Relaxed structures from a DFT study of Ag on In's site in ZnInGaO4 (R3m); ordered model, neutral

They can include metastable forms, forms that only their symmetry keeps from distorting, and reference structures, such as a clean host or a free molecule. Many lattices were held, and may come from another functional.

A supercell with the defect (1 Ag, 9 Ga, 8 In, 36 O and 9 Zn atoms, net moment 2 μB), relaxed in r2SCAN:
63
Lattice="-4.9757 -8.6182 0 -9.9514 0 0 3.3171 -3.8303 -8.603" pbc="T T T"
O -1.661 -10.528 -8.052
O -4.972 -4.791 -8.052
O 1.656 -4.788 -8.052
O -8.294 -10.533 -8.046
O -4.972 -10.531 -8.047
O -6.631 -7.657 -8.047
O -3.318 -7.66 -8.036
O -0.002 -7.66 -8.048
O -1.659 -4.788 -8.048
Ga -11.611 -10.542 -6.077
Ga -8.294 -10.535 -6.074
Ga -4.976 -10.535 -6.072
O -9.956 -9.579 -6.09
O -6.635 -9.577 -6.096
O -3.316 -9.58 -6.086
Ga -9.953 -7.661 -6.075
Ga -6.635 -7.661 -6.072
Ga -3.318 -7.662 -6.066
O -8.294 -6.703 -6.091
O -4.978 -6.702 -6.085
O -1.66 -6.705 -6.092
Ga -8.289 -4.786 -6.078
Ga -4.983 -4.786 -6.077
Ga -1.659 -4.79 -6.075
O -6.636 -3.833 -6.114
O -3.321 -3.834 -6.09
O 0 -3.833 -6.091
O -9.953 -7.661 -4.121
O -6.636 -7.663 -4.12
O -3.318 -7.661 -4.118
O -8.307 -4.796 -4.121
O -4.964 -4.792 -4.121
O -1.659 -4.79 -4.121
O -6.633 -1.904 -4.121
O -3.314 -1.914 -4.122
O -0.003 -1.915 -4.12
In -9.953 -9.578 -3.05
In -3.319 -3.831 -3.05
In -13.265 -9.581 -3.047
In -6.633 -9.575 -3.043
In -11.61 -6.704 -3.043
In -8.293 -6.699 -3.048
In -4.978 -6.698 -3.047
In -9.949 -3.832 -3.048
Ag -6.634 -3.83 -3.039
O -11.607 -8.618 -1.984
O -8.293 -8.617 -1.984
O -4.973 -8.617 -1.985
O -6.636 -5.764 -1.974
O -9.952 -5.746 -1.981
O -3.314 -5.744 -1.984
O -8.311 -2.866 -1.975
O -4.953 -2.861 -1.976
O -1.657 -2.874 -1.984
Zn -11.609 -8.617 -0.012
Zn -8.293 -8.616 -0.011
Zn -4.975 -8.617 -0.011
Zn -9.95 -5.743 -0.008
Zn -6.633 -5.734 -0.01
Zn -3.316 -5.743 -0.013
Zn -8.283 -2.876 -0.01
Zn -4.983 -2.876 -0.009
Zn -1.658 -2.872 -0.011

A supercell with the defect (1 Ag, 25 Ga, 24 In, 100 O and 25 Zn atoms, net moment 2 μB), relaxed in r2SCAN:
175
Lattice="-8.2929 -4.7879 8.603 0 9.5758 8.603 -8.2929 4.7879 -8.603" pbc="T T T"
Ga -9.945 3.834 -6.078
Ga -6.64 3.834 -6.078
O -8.293 4.788 -6.113
Ga -8.293 6.696 -6.078
O -9.963 3.824 -4.121
O -6.623 3.824 -4.121
O -8.293 6.715 -4.121
In -13.268 1.915 -3.046
In -9.95 1.92 -3.05
In -6.636 1.92 -3.05
In -3.318 1.915 -3.046
In -11.605 4.787 -3.05
Ag -8.293 4.788 -3.039
In -4.98 4.787 -3.05
In -9.948 7.657 -3.05
In -6.637 7.657 -3.05
In -8.293 10.532 -3.046
O -11.612 2.872 -1.983
O -8.293 2.851 -1.975
O -4.974 2.872 -1.983
O -9.971 5.756 -1.975
O -6.615 5.756 -1.975
O -8.293 8.62 -1.983
Zn -11.61 2.873 -0.011
Zn -8.293 2.883 -0.01
Zn -4.976 2.873 -0.011
Zn -9.943 5.74 -0.01
Zn -6.643 5.74 -0.009
Zn -8.293 8.618 -0.011
O -13.269 1.915 0.557
O -9.948 1.919 0.555
O -6.637 1.919 0.555
O -3.317 1.915 0.557
O -11.606 4.789 0.555
O -8.293 4.788 0.566
O -4.98 4.789 0.555
O -9.95 7.656 0.555
O -6.636 7.656 0.555
O -8.293 10.533 0.557
Ga -11.611 -0.957 2.528
Ga -8.293 -0.957 2.528
Ga -4.975 -0.957 2.528
O -13.271 -0.001 2.514
O -9.952 0.001 2.512
O -6.634 0.001 2.512
O -3.314 -0.001 2.514
Ga -13.269 1.915 2.529
Ga -9.951 1.916 2.529
Ga -6.635 1.916 2.529
Ga -3.317 1.915 2.529
O -14.93 2.871 2.514
O -11.609 2.873 2.51
O -8.293 2.873 2.516
O -4.977 2.873 2.51
O -1.656 2.871 2.514
Ga -14.927 4.787 2.528
Ga -11.609 4.788 2.529
Ga -8.293 4.788 2.537
Ga -4.977 4.788 2.529
Ga -1.658 4.787 2.528
O -13.268 5.744 2.512
O -9.951 5.745 2.516
O -6.635 5.745 2.516
O -3.318 5.744 2.512
Ga -13.268 7.66 2.528
Ga -9.951 7.66 2.529
Ga -6.635 7.66 2.529
Ga -3.318 7.66 2.528
O -11.609 8.618 2.512
O -8.293 8.617 2.51
O -4.977 8.618 2.512
Ga -11.609 10.534 2.528
Ga -8.293 10.533 2.529
Ga -4.976 10.534 2.528
O -9.951 11.494 2.514
O -6.635 11.494 2.514
O -11.611 -0.957 4.482
O -8.293 -0.957 4.482
O -4.975 -0.958 4.482
O -13.266 1.916 4.481
O -9.952 1.915 4.484
O -6.634 1.915 4.484
O -3.32 1.916 4.481
O -14.927 4.787 4.482
O -11.61 4.787 4.484
O -8.293 4.788 4.488
O -4.976 4.787 4.484
O -1.658 4.787 4.482
O -13.268 7.66 4.482
O -9.951 7.661 4.484
O -6.635 7.661 4.484
O -3.318 7.66 4.482
O -11.61 10.534 4.482
O -8.293 10.531 4.481
O -4.976 10.534 4.481
In -8.293 -2.873 5.556
In -9.953 0 5.557
In -6.633 0 5.557
In -11.611 2.872 5.559
In -8.293 2.872 5.56
In -4.975 2.872 5.559
In -13.269 5.744 5.557
In -9.952 5.746 5.56
In -6.633 5.746 5.56
In -3.317 5.744 5.557
In -14.927 8.618 5.556
In -11.609 8.619 5.557
In -8.293 8.62 5.559
In -4.976 8.619 5.557
In -1.659 8.618 5.556
O -9.952 -1.915 6.619
O -6.634 -1.915 6.619
O -11.613 0.956 6.62
O -8.293 0.956 6.621
O -4.973 0.956 6.62
O -13.271 3.828 6.62
O -9.952 3.83 6.621
O -6.633 3.83 6.621
O -3.314 3.828 6.62
O -14.927 6.703 6.619
O -11.611 6.704 6.621
O -8.293 6.704 6.621
O -4.975 6.704 6.621
O -1.659 6.703 6.619
O -13.268 9.576 6.619
O -9.951 9.579 6.62
O -6.635 9.579 6.619
O -3.318 9.576 6.619
Zn -9.952 -1.915 8.592
Zn -6.634 -1.915 8.592
Zn -11.612 0.957 8.593
Zn -8.293 0.956 8.595
Zn -4.974 0.957 8.593
Zn -13.27 3.829 8.593
Zn -9.952 3.83 8.595
Zn -6.634 3.83 8.595
Zn -3.315 3.829 8.593
Zn -14.927 6.703 8.592
Zn -11.611 6.704 8.595
Zn -8.293 6.704 8.594
Zn -4.975 6.704 8.595
Zn -1.659 6.703 8.592
Zn -13.268 9.576 8.592
Zn -9.951 9.578 8.593
Zn -6.635 9.578 8.593
Zn -3.318 9.576 8.592
O -8.293 -2.87 9.155
O -9.953 -0.001 9.159
O -6.633 -0.001 9.159
O -11.611 2.872 9.159
O -8.293 2.872 9.159
O -4.975 2.872 9.159
O -13.27 5.744 9.159
O -9.952 5.746 9.159
O -6.634 5.746 9.159
O -3.316 5.744 9.159
O -14.925 8.617 9.155
O -11.61 8.62 9.159
O -8.293 8.619 9.159
O -4.976 8.62 9.159
O -1.661 8.617 9.154
O -8.293 0.957 11.114
Ga -8.293 2.872 11.131
O -9.952 3.83 11.115
O -6.634 3.83 11.115
Ga -9.952 5.746 11.131
Ga -6.634 5.746 11.131
O -11.61 6.703 11.114
O -8.293 6.704 11.115
O -4.975 6.703 11.114
O -8.293 2.872 13.085
O -9.952 5.746 13.085
O -6.634 5.746 13.085
O -8.293 4.788 15.222
Zn -8.293 4.788 17.196

A supercell with the defect (1 Ag, 9 Ga, 8 In, 36 O and 9 Zn atoms, net moment 2 μB), relaxed in HSE06:
63
Lattice="-4.9688 -8.6062 0 -9.9376 0 0 3.3125 -3.825 -8.6122" pbc="T T T"
O -1.658 -10.513 -8.053
O -4.965 -4.784 -8.053
O 1.653 -4.782 -8.052
O -8.282 -10.518 -8.046
O -4.965 -10.516 -8.047
O -6.622 -7.646 -8.046
O -3.313 -7.649 -8.036
O -0.001 -7.649 -8.048
O -1.657 -4.781 -8.048
Ga -11.595 -10.528 -6.08
Ga -8.283 -10.52 -6.076
Ga -4.969 -10.52 -6.075
O -9.943 -9.566 -6.086
O -6.626 -9.564 -6.093
O -3.31 -9.567 -6.082
Ga -9.939 -7.651 -6.077
Ga -3.313 -7.651 -6.068
Ga -6.626 -7.65 -6.075
O -8.283 -6.693 -6.087
O -4.971 -6.691 -6.081
O -1.657 -6.695 -6.09
Ga -8.276 -4.779 -6.08
Ga -4.977 -4.778 -6.079
Ga -1.657 -4.783 -6.078
O -6.627 -3.827 -6.117
O -3.317 -3.829 -6.087
O 0.001 -3.828 -6.087
O -9.939 -7.65 -4.123
O -6.626 -7.652 -4.12
O -3.313 -7.65 -4.119
O -8.288 -4.784 -4.119
O -4.965 -4.781 -4.119
O -1.657 -4.783 -4.123
O -6.623 -1.911 -4.119
O -3.31 -1.911 -4.122
O -0.003 -1.913 -4.121
In -13.247 -9.567 -3.057
In -9.939 -9.565 -3.06
In -6.624 -9.562 -3.052
In -11.593 -6.694 -3.051
In -8.281 -6.69 -3.058
In -4.971 -6.689 -3.057
In -9.934 -3.827 -3.058
In -3.315 -3.826 -3.06
Ag -6.624 -3.825 -3.046
O -11.591 -8.606 -1.999
O -8.281 -8.604 -1.999
O -4.965 -8.604 -1.999
O -9.937 -5.737 -1.996
O -6.627 -5.748 -1.993
O -3.31 -5.736 -1.999
O -8.292 -2.866 -1.994
O -4.954 -2.861 -1.994
O -1.654 -2.87 -1.999
Zn -11.593 -8.605 -0.018
Zn -8.281 -8.604 -0.017
Zn -4.968 -8.605 -0.016
Zn -9.936 -5.735 -0.014
Zn -6.624 -5.726 -0.014
Zn -3.312 -5.736 -0.019
Zn -8.272 -2.872 -0.014
Zn -4.976 -2.872 -0.012
Zn -1.655 -2.868 -0.017

A supercell with the defect (1 Ag, 9 Ga, 8 In, 36 O and 9 Zn atoms, net moment 2 μB), relaxed in PBEsol:
63
Lattice="-4.9748 -8.6167 0 -9.9497 0 0 3.3166 -3.8296 -8.5971" pbc="T T T"
O -8.292 -10.531 -8.042
O -4.97 -10.528 -8.043
O -1.661 -10.524 -8.05
O -6.628 -7.654 -8.044
O -3.317 -7.658 -8.032
O -0.002 -7.658 -8.045
O -4.97 -4.791 -8.05
O -1.659 -4.788 -8.046
O 1.655 -4.788 -8.048
Ga -11.609 -10.541 -6.072
Ga -8.292 -10.533 -6.069
Ga -4.974 -10.532 -6.067
O -9.955 -9.578 -6.085
O -6.634 -9.575 -6.096
O -3.314 -9.578 -6.08
Ga -9.951 -7.66 -6.07
Ga -6.633 -7.659 -6.067
Ga -3.316 -7.66 -6.061
O -8.292 -6.702 -6.087
O -4.976 -6.7 -6.079
O -1.659 -6.704 -6.088
Ga -8.287 -4.785 -6.072
Ga -4.982 -4.785 -6.072
Ga -1.659 -4.79 -6.071
O -6.635 -3.832 -6.118
O -3.321 -3.834 -6.086
O 0 -3.832 -6.087
O -9.951 -7.659 -4.116
O -6.635 -7.663 -4.114
O -3.317 -7.66 -4.112
O -8.299 -4.791 -4.113
O -4.97 -4.786 -4.114
O -1.659 -4.789 -4.116
O -6.631 -1.912 -4.114
O -3.312 -1.913 -4.117
O -0.005 -1.915 -4.115
In -13.263 -9.58 -3.044
In -9.951 -9.578 -3.047
In -6.632 -9.573 -3.037
In -11.608 -6.703 -3.039
In -8.291 -6.698 -3.044
In -4.978 -6.696 -3.043
In -9.946 -3.832 -3.044
Ag -6.633 -3.83 -3.038
In -3.32 -3.83 -3.047
O -11.605 -8.616 -1.983
O -8.292 -8.615 -1.981
O -4.972 -8.615 -1.981
O -6.636 -5.756 -1.976
O -9.95 -5.745 -1.978
O -3.314 -5.743 -1.983
O -8.304 -2.87 -1.977
O -4.958 -2.864 -1.978
O -1.657 -2.874 -1.981
Zn -11.607 -8.615 -0.013
Zn -8.291 -8.614 -0.01
Zn -4.974 -8.615 -0.009
Zn -9.948 -5.741 -0.007
Zn -6.632 -5.732 -0.014
Zn -3.316 -5.742 -0.013
Zn -8.281 -2.875 -0.015
Zn -4.982 -2.875 -0.013
Zn -1.657 -2.871 -0.01
